ZnScAsSe (R3m) by PBEsol → θ_D^el 189.4 K
CaAgGa2Si (Imm2) by HSE06 (remark: doubtful: it includes the strain energy of another functional's geometry) → E_f -0.3 eV/atom
AuIn2 (Fm-3m), +1.6% uniaxial strain along [111] by HSE06 (remark: doubtful) → energy difference ΔE with respect to the unstrained lattice -0.174 meV/atom
B5N2PAs2 (R3m) by PET-OMAD-S (machine-learned potential) → elastic stiffness coefficient c44 122.7 GPa, Poisson's ratio ν_H in the Hill approximation 0.295, estimated Vickers hardness (empirical correlation) 13.13 GPa, aggregate compressional wave velocity V_P 8.293 km/s, transverse sound velocity v_t of the polycrystalline aggregate 4.469 km/s, θ_D^el 688.8 K
LiYSe2 (P-3m1) by HSE06 → volume 23 Å^3/atom
LiScNiPb (F-43m) by rVV10 → elastic stiffness coefficient c44 61.28 GPa, Poisson's ratio ν_H in the Hill approximation 0.250, aggregate compressional wave velocity V_P 4.282 km/s, transverse sound velocity v_t of the polycrystalline aggregate 2.474 km/s, θ_D^el 318.7 K
MoPd3 (P6_3/mmc) by PBEsol → computed energy band gap 0.0 eV
alpha-CdSO4 by M06-SX → computed energy band gap 5.8 eV
CsPbCO3F (P-6m2), +1.5% biaxial strain in the (0001) plane by HSE06 → computed energy band gap 4.8 eV; vs experimental value: unstrained CsPbCO3F (P-6m2): band gap = 4.15 eV
Hf2NbSn (P4/mmm) by HSE06 (remark: without LO-TO splitting) → highest phonon wavenumber at q = 0 (without LO–TO splitting) 194 1/cm
Al2BP2As (I-4m2), -2.4% biaxial strain in the (001) plane, other dimensions held by MGGAC → computed lowest direct bandgap 1.589 eV
Fe2AlSi (P4/mmm), -3.6% biaxial strain in the (100) plane by r²SCAN → volume 10 Å^3/atom